DFT results

tetragonal AlPt2Ti (P4/mmm) by r2SCAN meta-GGA => volume 14.8 Å^3/atom
trigonal Cs2F6Rh (P-3m1) by DFT-LDA (remark: doubtful: it includes the strain energy of another functional's geometry) => formation enthalpy -2.41 eV per atom
AgGaTe2 (I-42d) by r2SCAN0 => calculated band gap 2.01 eV [experimental value: band gap 1.15 eV]
tetragonal NiPrRhSbSn (P4/nmm) by PET-OMat-S (machine-learned potential) => VRH shear modulus G 42.90 GPa, Young's modulus (Voigt–Reuss–Hill average) 113.2 GPa, elastic modulus C11 154.3 GPa, elastic modulus C12 58.66 GPa, elastic modulus C13 93.32 GPa, elastic modulus C33 149.5 GPa
rhombohedral AuIn4Ni2 (R-3m) by GGA-PBEsol => bulk modulus B 95 GPa
gamma-N4Si3 (Fd-3m), (111) biaxial strain, ε = +1.5% by HSE06 hybrid DFT => volume 8.4 Å^3/atom [experimental value: unstrained N4Si3 (P63/m): volume 10.40 Å³/atom (295 K, diffraction)]
LiF2H (R-3m), +4.5% biaxial strain in the (11-20) plane, other dimensions held by GGA-PBEsol => strain energy 15.71 meV per atom, mean in-plane stress σ_∥ (positive = tensile) 5.964 GPa
Fe3N2 (I4/mmm), no spin by RPA@PBEsol (remark: doubtful: it includes the strain energy of another functional's geometry) => ΔE relative to the FM-initialized calculation 292.4 meV per Fe atom
tetragonal ordered Sn0.75Si0.25O2 (I-42m) by vdW-DF => volume 11.6 Å^3/atom
rhombohedral CaFeO6Sb2 (R3), with the lattice vectors of CaFeBi2O6 by PBEsol+SOC => net magnetization 0.40 μB per atom
monoclinic O8Ta3Zn2 (C2/m) by GGA-PBEsol => volume 11.9 Å^3/atom
Ti5N4 (I4/m), on the lattice of Hf5N4 by r2SCAN meta-GGA => avg. NN distance r_NN 2.057 angstrom, average Ti-site bond length (first coordination sphere) 2.227 angstrom
orthorhombic Ge6MoTi2 (C222), (001) biaxial strain, ε = +0.5% by r2SCAN meta-GGA => maximum first-shell bond length around molybdenum 2.850 angstrom, perpendicular strain ε_⊥ along the (001) normal -0.159 %
monoclinic C2Pd2Pt (C2) by LAK => mean density of states in a window of roughly ±0.2 eV centred on E_F 0.417 states/eV per atom
tetragonal Al2CuNiRu2 (P4mm), +1% uniaxial deformation along [100], cell otherwise fixed by GGA-PBEsol => calculated band gap 0.00 eV
monoclinic Bi4Cs4HgRb4Zn (C2/m), at a pressure of 0.5 GPa by HSE06 hybrid DFT => volume 52.6 Å^3/atom